epsilon-Au3In | PET-MAD-S 1.6 (machine-learned potential) | V/N 18.7 Å³/atom [measured: volume = 17.98 Å³/atom (diffraction)]
monoclinic CoNi6PtSi8 [Pm] | GFN1-xTB (tight binding) (remark: doubtful: it relaxed to a cell whose proportions differ from the given one's by over 8%) | V/N 13.9 Å³/atom
ScAlO3 [R3m], +2% uniaxial strain along [11-20] | rigid-ion Morse (force field) | V/N 10.4 Å³/atom [measured: unstrained ScAlO3 (Pnma): volume = 9.30 Å³/atom (293 K, diffraction)]
tetragonal Pb3S2Se [I4/mmm], (001) in-plane biaxial strain of -1% | PET-OMat-S (machine-learned potential) | V/N 27.6 Å³/atom
orthorhombic O5V2 [Pmmn] | DFT-PBEsol | V/N 12.7 Å³/atom [measured: volume = 12.65 Å³/atom (diffraction)]
tetragonal LuMgO4Y [I4mm] | SevenNet-0 (machine-learned potential) | V/N 12.0 Å³/atom
beta-Y2Si2O7 [C2/m], +0.8% uniaxial strain along [001] | DFT-PBE | V/N 13.4 Å³/atom [measured: unstrained Y2Si2O7 (C2/m): volume = 12.92 Å³/atom (280 K, diffraction)]
NbMoS2Se2 [P3m1] | GFN1-xTB (tight binding) | V/N 17.6 Å³/atom
tetragonal Co6FeMn [P4/mmm] | DFT-PBE | V/N 11.1 Å³/atom
tetragonal SZr [P4/nmm] | optB88-vdW | V/N 18.1 Å³/atom [measured: volume = 19.88 Å³/atom (diffraction)]
chalcopyrite CuInTe2 | WC | V/N 30.3 Å³/atom [measured: volume = 29.33 Å³/atom (diffraction)]
tetragonal BGaP2 [P-4m2] | SCAN | V/N 15.6 Å³/atom